Pt4AlGe3 in Pm by r2SCAN → bulk elastic modulus 165 GPa
AsSeS in C2, no. 5 by r²SCAN+D4 → G-modulus 7 GPa, Young's modulus (Y) 19 GPa
HfTa2C3 in C2/m, no. 12 by r2SCAN → volumetric mass density 13.87 g/cm^3, E_compound − E_competing phases -2 meV/atom, cohesive energy per atom 8.37 eV per atom, electronic density of states at the Fermi level N(EF) 0.25 per eV per atom
PdSbO4 in Cmmm, no. 65, (010)-oriented surface, slab: large by BEEF-vdW, on RPBE's structures → BEEF-vdW-computed energy of adsorption for OH 1.07 eV, BEEF-vdW-computed energy of adsorption for OOH 3.69 eV, BEEF-vdW adsorption energy difference (OH minus OOH) -2.62 eV
ZnAl3GeN5 in P1 by r2SCAN → volumetric mass density 4.45 g/cm^3, E_compound − E_competing phases 39 meV/atom, cohesive energy per atom 5.08 eV per atom
Ca2NiSi3 in Pmmn by PBEsol → volumetric mass density 3.33 g/cm^3, E_compound − E_competing phases 13 meV/atom, electronic density of states at the Fermi level N(EF) 0.37 per eV per atom
KYPt4 in R-3m by PBEsol → cell volume per atom 18.8 Å³/atom
Cs2MnSe2 in P42/m, no. 84 by r²SCAN+rVV10 → net magnetization 0.00 Bohr magnetons per atom
Dy3SbO6 in I213, no. 199 by r2SCAN → bulk elastic modulus 123 GPa
In2O3 in R-3m by r²SCAN+rVV10 → G-modulus 19 GPa, Young's modulus (Y) 54 GPa; vs measured: In2O3 (phase not stated): Young's modulus 160.03 GPa (film, 298 K, crystallised by plasma bombardment at -800 V bias, on glass, 30 nm indentation depth, nanoindentation)
AgSbO3 in P23, no spin by r2SCAN → formation enthalpy -1.10 eV per atom
ZrBeSi in P63/mmc, no. 194 by r2SCAN → net magnetization 0.00 Bohr magnetons per atom
Sr3Sc4O9 in R3, no. 146, (01-15)-oriented surface by r2SCAN → γ_surf 1.19 J m-2
SiS2 in P42/nmc by r2SCAN → bulk elastic modulus 28 GPa
ordered Ge0.5Si0.5Te in P63mc, no. 186 by r2SCAN → net magnetization 0.00 Bohr magnetons per atom
Li3B13N14 in Pm, no. 6 by HSE06 → calculated bandgap 1.30 eV
SiO2 in C2/m by r2SCAN → bulk elastic modulus 34 GPa; vs measured: SiO2 (amorphous, fused quartz): bulk modulus 36.4 GPa (ultrasonic)
tungsten trioxide in P-3m1, no. 164 by r2SCAN → cell volume per atom 14.3 Å³/atom; vs measured: WO3 (P21/c): volume 13.22 Å³/atom (diffraction)
Mo3Sb6As in I4/mmm, no. 139 by r²SCAN+rVV10 → formation enthalpy -0.02 eV per atom
In3Zr9N10 in P-3m1 by r2SCAN → volumetric mass density 7.04 g/cm^3, E_compound − E_competing phases 37 meV/atom, cohesive energy per atom 6.44 eV per atom, electronic density of states at the Fermi level N(EF) 0.19 per eV per atom
LiRhSn in Cmcm, no. 63 by PBEsol → net magnetization 0.00 Bohr magnetons per atom
Ta5Au6C4 in P-3m1, no. 164 by r2SCAN → bulk elastic modulus 211 GPa
La24V7O45(BO3) in P1, no. 1 by HSE06 → formation enthalpy -3.33 eV per atom
SrAu2F8 in I-4 by HSE06 → calculated bandgap 4.72 eV